| crystal | space group | method | result | experimental value |
|---|---|---|---|---|
| MgHg5S3Se3 | P3m1 | DFT (PBEsol) | minimum optical phonon frequency ω_min at the Γ point (imaginary modes negative) 16.62 cm^-1 | - |
| fergusonite LaNbO4 | C2/c | DD-PBE0 | calculated Eg (direct) 5.957 eV | band gap = 4.35 eV (monoclinic fergusonite, powder, UV-vis diffuse reflectance) |